First-principles data

PET-OMat-S (machine-learned potential) gives Ga3Al2P2As3 (space group R3m) a volume per atom of 22.5 Å^3/atom. SCC-DFTB (tight binding) predicts that hcp Ag has a volume per atom of 19.3 Å^3/atom. In experiments on Ag (P63/mmc), the volume is 17.81 Å³/atom (diffraction).